crystal & space group & case & functional & mean atomic volume [Å^3/atom] & experiment \\
\hline
HfTiZr$_4$Ga$_4$ & P4/m, #83 & - & HISS & 19.3 & - \\
Li8TeSe3O16 & P2 & - & r²SCAN & 9.9 & - \\
TeAsBr & C2/m, #12 & - & rev-vdW-DF2 & 28.5 & - \\
stannite Cu$_2$HgSiTe$_4$ & - & uniaxial strain ∥ [100]: +1% & r²SCAN & 28.1 & - \\
Hf$_2$Pt$_2$Co$_2$ZnGa & P$\bar{4}$m2, #115 & uniaxial strain ∥ [110]: +0.75% & MACE-MPA-0 (machine-learned potential) & 15.1 & - \\
NbW$_2$Mo$_4$ & C2/m, #12 & - & PET-MAD-S 1.6 (machine-learned potential) & 16.1 & - \\
HfFePtSi2 & I-4m2 & - & r2SCAN-L & 14.6 & - \\
Ca6Zn2N & Fm-3m & - & HSE & 28.2 & - \\
La$_4$ScGa$_3$O$_{12}$ & P$\bar{1}$, #2 & - & HSE & 12.2 & - \\
AmCl$_3$ & P6$_3$/m, #176 & - & r²SCAN & 25.2 & volume 24.86 Å³/atom (diffraction) \\
LiTiPb$_2$O$_6$ & R3, #146 & uniaxial strain ∥ [1$\bar{1}$00]: +3% & GGA-PBEsol & 12.7 & - \\
Ag$_3$AsO$_4$ & R3c, #161 & uniaxial strain ∥ [11$\bar{2}$0]: -0.5% & r²SCAN & 14.5 & unstrained Ag3AsO4 (P-43n): volume 14.31 Å³/atom (diffraction) \\